Computed values

PbU2O4Cl4 in P21/m by r2SCAN+rVV10 → formation enthalpy -2.6 eV per atom
ordered Cs0.5K0.5CaBi in Pmn2_1, no. 31 by r2SCAN+rVV10 → computed band gap 1.4 eV
TbPtGe in Imm2 by DFT-PBE → mean atomic volume 20 A^3/atom [lab value: TbPtGe (Pnma): volume 18.98 Å³/atom (diffraction)]
Mg2NiGe in P6_3/mmc, no. 194 by DFT-r2SCAN → total magnetic moment per atom 0.0 μ_B/atom
LiMgNi2H6 in Fm-3m, no. 225 by PBEsol, harmonic → lowest non-acoustic phonon frequency at Γ using the PBEsol functional (negative values denote imaginary modes) 182 1/cm, ω_max(Γ) (PBEsol, no NAC) 1838 1/cm, lowest cell-doubling zone-boundary phonon frequency from PBEsol (imaginary frequencies given as negative) 124 1/cm, PBEsol minimum phonon frequency ω_min (negative if imaginary, otherwise set to 0) 0 1/cm, upper edge of the PBEsol phonon spectrum 1838 1/cm, average phonon frequency (PBEsol) 657 1/cm
CaZr3Co2Si4 in Cm by DFT-r2SCAN → mean atomic volume 17 A^3/atom
iodotrifluoromethane in Cmce, no. 64 by r2SCAN+rVV10 → total magnetic moment per atom 0.0 μ_B/atom
MoBrCl2 in Cmcm, no. 63 by r2SCAN linear response, mean field → mean-field Néel temperature T_N from linear-response theory 599 K
Cs2LiP in Cmcm by DFT-r2SCAN → theoretical density 3.56 g/cm3, energy relative to competing phases -7 meV/atom, cohesive energy of the solid 2.07 eV per atom
Ba3BN3 in P4/mmm, no. 123 by r2SCAN+rVV10 → total magnetic moment per atom 0.0 μ_B/atom
Rb2HgF4 in I4/mmm, no. 139 by DFT-HSE06 → total magnetic moment per atom 0.0 μ_B/atom
KVCl3 in P63/mmc by PBEsol+DMFT at 600 K, paramagnetic → largest single-axis instantaneous local moment from dynamical mean-field theory 3.01 μ_B, largest screened local moment along one axis from paramagnetic DMFT 2.9 μ_B, PM-phase electronic gap within DMFT 2.7 eV
Na5Ca3Mn2Se10 in C2/m, no. 12 by DFT-r2SCAN → theoretical density 3.93 g/cm3, energy relative to competing phases 82 meV/atom, cohesive energy of the solid 3.48 eV per atom, total DOS at the Fermi energy 0.35 per eV per atom
BaSrI4 in P-6 by r2SCAN+rVV10 → computed smallest direct gap 3.28 eV
LuCuSbF in P4/nmm, no. 129 by DFT-r2SCAN → total magnetic moment per atom 0.0 μ_B/atom
lithium tetrahydrogallate in Cmcm, no. 63 by DFT-r2SCAN → formation enthalpy -0.1 eV per atom
Mo5Ge3 in I4/mcm, no. 140 by DFT-r2SCAN → theoretical density 9.64 g/cm3, energy relative to competing phases 47 meV/atom, cohesive energy of the solid 5.08 eV per atom, total DOS at the Fermi energy 0.53 per eV per atom
HfGeTe in P4/nmm, no. 129 by DFT-r2SCAN → theoretical density 8.83 g/cm3, energy relative to competing phases -23 meV/atom, cohesive energy of the solid 4.93 eV per atom, total DOS at the Fermi energy 0.20 per eV per atom [lab value: density 9.88 g/cm³ (tetragonal, X-ray density)]
RbCoS2 in C2/c by DFT-r2SCAN → mean atomic volume 26 A^3/atom
potassium aurate(III) in C2/c, no. 15 by DFT-HSE06 → computed smallest direct gap 3.71 eV
SmReB2 in Pnma, no. 62 by DFT-r2SCAN → G 130.4 GPa, tensile modulus 323 GPa
Ag2PdBr4 in P2_1/c, no. 14 by r2SCAN+rVV10 → formation enthalpy -0.4 eV per atom
Na2ZnSiO4 in Pc, ion: Na, by: vacancy, directions: 1 by r2SCAN (on a learned potential's structures, which DFT didn't relax again where its forces were small, with any size correction from that potential's own relaxations) → activation energy for sodium migration by the vacancy mechanism along the most favourable path 0.30 eV
CeTcFeB6 in Imm2 by DFT-r2SCAN → bulk modulus 254 GPa
Ni3Co3O8 in R-3m, no. 166 by r2SCAN+U → total magnetic moment per atom 0.2 μ_B/atom
magnesium difluoride in P-4m2, no. 115 by DFT-PBE → theoretical density 1.02 g/cm3, energy relative to competing phases 151 meV/atom, cohesive energy of the solid 4.64 eV per atom [lab value: MgF2 (P42/mnm): cohesive energy 1471 kJ/mol (atomization energy of the solid, per formula unit); MgF2 (sellaite, P42/mnm): density 3.17 g/cm³]
caesium cyanide in R3m, no. 160 by r2SCAN+rVV10 → computed band gap 5.0 eV
manganic chloride in C2/m, no. 12, double counting: following, kelvin: 600 by PBEsol+DMFT at 600 K, paramagnetic → PM-phase electronic gap within DMFT 1.0 eV, largest screened local moment along one axis from paramagnetic DMFT 4.0 μ_B, largest single-axis instantaneous local moment from dynamical mean-field theory 4.13 μ_B
AgZnAsS4 in I-4 by DFT-r2SCAN → mean atomic volume 23 A^3/atom
CaCO3 in Pnma by DFT-r2SCAN → theoretical density 2.68 g/cm3, cohesive energy of the solid 6.06 eV per atom [lab value: density 2.947 g/cm³ (aragonite, pure); CaCO3 (R-3c): cohesive energy 2850 kJ/mol (standard enthalpy of atomisation)]
Ca3MgCo2Ni6 in Pm, no. 6 by DFT-r2SCAN → theoretical density 5.76 g/cm3, cohesive energy of the solid 3.84 eV per atom, total DOS at the Fermi energy 0.573 per eV per atom
Li15Lu16AuO32 in Pmm2, no. 25 by DFT-HSE06 → mean atomic volume 12 A^3/atom